We ran DFT-PBE on Hf3TiO8 (space group Immm) (+2.25% biaxial strain in the (001) plane) and found that its hole effective mass mh* harmonically averaged over directions is 1.980 m₀.
We ran PET-OMAD-S+D3(BJ) (machine-learned potential) on Al2NP (space group P3m1) (at 10 GPa) and found that its wavenumber of the lowest-lying optical phonon at the Brillouin zone centre (negative if imaginary) is 60.31 1/cm.
When Ge2As2STe4 (space group Cm) is calculated with DFT-PBEsol, the formation enthalpy is -0.02 eV/atom.
When TiPtS2Se2 (space group P-3m1) (+3% biaxial strain in the (0001) plane) is calculated with rev-vdW-DF2, the a is 3.692 Å, the lattice constant c is 10.62 Å, the calculated density is 6.159 g/cm³, the ⟨dNN⟩ is 2.507 Å, the minimum first-shell distance around S is 2.497 Å and the longest center-to-vertex distance in the S coordination polyhedron is 2.497 Å.
When YScAl2N4 (space group P2/m) is calculated with DFT-PBEsol, the a is 5.322 Å, the unit-cell edge length b is 3.117 Å, the lattice constant c is 5.398 Å, the calculated density is 4.802 g/cm³, the ⟨dNN⟩ is 2.141 Å and the cell angle beta (conventional cell) is 109.7 degrees.
We ran DFT-PBE on B1 LiCl (+2% biaxial strain in the (111) plane) and found that its volume is 17.7 A^3/atom. Experiment gives unstrained LiCl (Fm-3m) a volume of 17.00 Å³/atom (diffraction).
We ran DFT-PBEsol on HfTa2NbN4 (space group P2/m) and found that its volume is 10.7 A^3/atom.
We ran DFT-PBEsol on HfNbN2 (space group P4/mmm) and found that its incompressibility is 311 GPa.
When RuNiGe2 (space group Pmc21) (-1.2% biaxial strain in the (001) plane) is calculated with DFT-r2SCAN, the volume is 13.8 A^3/atom.
We ran DFT (LDA) on 3R-GaSe (+3% biaxial strain in the (0001) plane, other dimensions held) and found that its E_strained − E_unstrained is 16.18 meV/atom and its average in-plane normal stress (+ tensile, − compressive) is 3.406 GPa.
We ran DFT-PBEsol on a two-dimensional crystal of InSb3Te6 (on the lattice of BiSb3Te6) (remark: doubtful) and found that its CBM depth below vacuum is 4.91 eV.
We ran vdW-DF-cx on LiAsBr4 (space group C2/m) (remark: without LO-TO splitting) and found that its maximum zone-center phonon frequency (no LO-TO splitting) is 313 1/cm.
When CoNiGeSi (space group P4mm) (-1.5% biaxial strain in the (100) plane) is calculated with DFT (LDA), the average DOS within approximately ±0.2 eV of the Fermi level is 0.496 states/eV per atom, the avg. Fermi velocity vF is 3.367 10⁵ m/s, the E_strained − E_unstrained is 2.676 meV/atom and the average in-plane normal stress (+ tensile, − compressive) is -2.422 GPa.
We ran HSE06@PBE on YNbO4 (space group P2/c) (-1% biaxial strain in the (010) plane) and found that its calculated smallest valence-to-conduction band gap at the same k-point is 5.765 eV. Measurements on unstrained YNbO4 (monoclinic fergusonite, C2/c) find a band gap of 4.55 eV (powder, UV-vis diffuse reflectance).
We ran HSE06@PBE on Sn3S5Se (space group P3m1) (+3% uniaxial strain along [0001]) and found that its calculated energy band gap is 1.41 eV.
We ran MACE-MPA-0 (machine-learned potential) on GaAlSb2 (space group P-4m2) (at 4 GPa) and found that its volume is 28.0 A^3/atom.
We ran GFN1-xTB (tight binding) on ScGaAl2P4 (space group P4/mmm) (+3% biaxial strain in the (001) plane, other dimensions held) and found that its E_strained − E_unstrained is 18.82 meV/atom and its average in-plane normal stress (+ tensile, − compressive) is 5.397 GPa.
We ran PET-OMAD-S+D3(BJ) (machine-learned potential) on HfZrSn2S8 (space group Pm) (-2% biaxial strain in the (001) plane) and found that its volume is 20.4 A^3/atom.
When V4HfCN4 (space group R3m) is calculated with DFT-PBE (remark: doubtful: it includes the strain energy of another functional's geometry), the formation enthalpy is -1.05 eV/atom.
When PtPdNi2Ge4 (space group Pm) is calculated with DFT-r2SCAN (remark: doubtful: the average over energy may be far from the value at the Fermi level itself, and can even change the other way), the average DOS within approximately ±0.2 eV of the Fermi level is 0.284 states/eV per atom.
We ran SevenNet-l3i5+D3(BJ) (machine-learned potential) on cinnabar-type HgSe (space group P3221) (+1% biaxial strain in the (0001) plane, other dimensions held) and found that its E_strained − E_unstrained is 1.043 meV/atom and its average in-plane normal stress (+ tensile, − compressive) is 0.615 GPa.
When 51R-SiC (+1.5% biaxial strain in the (0001) plane) is calculated with DFT-PBE, the volume is 10.8 A^3/atom. In the lab, unstrained SiC (51-layer polytype, R3m) shows a volume of 10.34 Å³/atom (diffraction).
We ran DFT-PBEsol on Ag2NiGeO4 (space group Pmm2) (-2% biaxial strain in the (001) plane) and found that its total magnetic moment per atom is 0.08 Bohr magnetons per atom.
We ran DFT-PBEsol on HGaO2 (space group Pmn21) (on the lattice of HInO2) and found that its calculated energy band gap is 1.39 eV. When HGaO2 (Pnma) is measured, the band gap is 4.9 eV (nanostructure, UV-vis absorption).
We ran DFT (LDA) on ZnGeO2 (space group P4mm) (on the lattice of SnGeO2) (remark: doubtful) and found that its hole effective mass mh* harmonically averaged over directions is 0.944 m₀.
We ran PBE+D3(BJ) on BiAlSe2Te (space group R3m) and found that its formation enthalpy is -0.42 eV/atom.
When LaAg2In (space group Fm-3m) (+2.25% biaxial strain in the (110) plane) is calculated with LAK, the average DOS within approximately ±0.2 eV of the Fermi level is 0.347 states/eV per atom and the avg. Fermi velocity vF is 6.353 10⁵ m/s.
When InGaAlN3 (space group Cm) is calculated with DFT-PBEsol, the calculated smallest valence-to-conduction band gap at the same k-point is 1.279 eV.
When AuCuI2 (space group P3m1) is calculated with DFT-PBE, the volume is 31.8 A^3/atom.
When BeTiN2 (space group P-6m2) is calculated with MACE-MPA-0 (machine-learned potential) (remark: doubtful: it includes the strain energy of another functional's geometry), the formation enthalpy is -0.37 eV/atom.
When Rb2AuAlF6 (space group Fm-3m) is calculated with GW (G0W0 from PBEsol), the calculated energy band gap is 4.37 eV.
We ran MACE-MPA-0 (machine-learned potential) on Ba2ScNbO6 (space group P4/mmm) and found that its volume is 14.6 A^3/atom.